Simulation summary

WC run on tetragonal Nb-W-Zn compound Nb₂WZn in No. 123 finished: density of states within about 0.4 eV of the Fermi level = 0.560 states/eV per atom
rVV10 run on orthorhombic Ni-Al compound Ni₅Al₃ in No. 65 (remark: doubtful: it includes the strain energy of another functional's geometry) finished: formation energy = -0.51 eV/atom
r2SCAN+rVV10 run on rhombohedral CrSiTe₃ (chromium silicon tritelluride) in No. 148 finished: net magnetic moment = 0.60 μB/atom; vs measured: saturation moment per atom 0.572 μB (single crystal, 2 K, SQUID magnetometry)
GGA-PBEsol run on orthorhombic La₂Co₂NiPtAs₄ in No. 21 finished: density = 9.021 g/cm³, mean distance to the nearest neighbour = 2.495 Å, lattice constant a = 5.735 Å, lattice constant b = 10.64 Å, lattice constant c = 5.728 Å, mean distance from Ni to its 4 nearest neighbours = 2.289 Å
GGA-PBEsol run on tetragonal Nb-Mo compound Nb₂Mo₃ in No. 139 finished: elastic constant C33 = 416.6 GPa, elastic constant C44 = 73.10 GPa, Drude plasma energy (mean over directions) = 7.327 eV, Drude plasma energy (in the basal plane) = 7.546 eV, Drude plasma energy (along c) = 6.868 eV, resistivity times mean free path, ρλ (mean over directions) = 7.893 10⁻¹⁶ Ω m²
HSE run on tetragonal BeGa₂SiN₄ in No. 121, at the lattice parameters of BeAl₂SiN₄ finished: calculated band gap = 4.73 eV
r2SCAN+rVV10 run on HgPb2ZnTe4 in C2/m, on the lattice of HgSn2ZnTe4 finished: density of states within about 0.2 eV of the Fermi level = 0.265 states/eV per atom
MACE-MPA-0 (machine-learned potential) run on Mg3Ga in I4/mmm (remark: without LO-TO splitting) finished: highest zone-center phonon frequency = 238 cm-1
r2SCAN-L run on Ti₂GaN MAX phase, at the lattice parameters of Ti₂AlN finished: density of states within about 0.2 eV of the Fermi level = 0.420 states/eV per atom
r²SCAN run on tetragonal Ga₇As₅Sb₂ in No. 119 finished: hole mass (harmonic mean over directions) = 0.085 m_e
GGA-PBEsol run on rhombohedral magnesium lanthanum hafnium oxide MgLa₂HfO₆ in No. 146 finished: elastic Debye temperature = 396.3 K
PBE0 run on LaInSe2 in P21 finished: elastic Debye temperature = 224.7 K